| formula | space group | functional | cell volume per atom [A^3/atom] | expt. |
|---|---|---|---|---|
| ordered Mg$_{0.5}$Zn$_{0.5}$Ga | P4/mmm, no. 123 | r2SCAN | 16.9 | - |
| BaRhCuZn | R3m | r2SCAN | 22.6 | - |
| SrGa$_4$Se$_7$ | Pmn2$_1$, no. 31 | r²SCAN+rVV10 | 26.0 | - |
| LiAgPa$_2$S$_6$ | R3, no. 146 | r2SCAN | 23.3 | - |
| (HCl)(Cl$_2$) | P-1, no. 2 | r²SCAN+rVV10 | 22.1 | - |
| Ti$_3$Ta$_4$W$_2$ | P-1, no. 2 | r2SCAN | 17.1 | - |
| NbMnGe | P4/nmm, no. 129 | r2SCAN | 15.0 | NbMnGe (P-62m): volume = 14.94 Å³/atom (diffraction) |
| LaYSe$_2$ | P4/mmm, no. 123 | r²SCAN+rVV10 | 26.0 | - |
| HfCoGe | P-62m, no. 189 | r2SCAN | 14.9 | - |
| Rb$_3$K$_3$ZnF$_8$ | R-3m, no. 166 | r2SCAN | 20.3 | - |
| RhGe$_2$ | C2/m, no. 12 | r2SCAN | 16.2 | - |
| Sc5Sn3 | I4/mcm | r2SCAN | 23.3 | Sc5Sn3 (P63/mcm): volume = 22.85 Å³/atom (diffraction) |
| Co$_3$Pt$_5$ | P4/mmm, no. 123 | r2SCAN | 13.8 | - |
| Zr$_2$Co$_2$Zn$_3$ | C2/m, no. 12 | r2SCAN | 15.4 | - |
| CsLuBeSe$_3$ | Cmcm, no. 63 | r²SCAN+rVV10 | 27.6 | - |
| AgNiSbS$_3$ | P2$_1$2$_1$2$_1$, no. 19 | r2SCAN | 21.3 | - |
| Sc2CoPt9 | P4/mmm | r2SCAN | 15.3 | - |
| Nb$_{12}$O$_{29}$(SeO$_4$) | C2, no. 5 | r2SCAN | 13.7 | - |
| LaNi5Sn2 | Immm | r2SCAN | 16.6 | - |
| Pt$_3$Si$_2$ | Cmcm, no. 63 | r2SCAN | 15.0 | - |
| C$_8$H$_{24}$Cl$_4$N$_2$Pb | Cmc2$_1$, no. 36 | r²SCAN+rVV10 | 10.7 | volume = 11.22 Å³/atom (293 K, diffraction) |
| Sc$_4$Co$_3$Pt | Pmmm, no. 47 | r2SCAN | 16.2 | - |
| BaRh$_2$Ge$_2$ | I4/mmm, no. 139 | r2SCAN | 21.4 | - |
| MgAuF$_6$ | R-3, no. 148 | r2SCAN | 12.7 | - |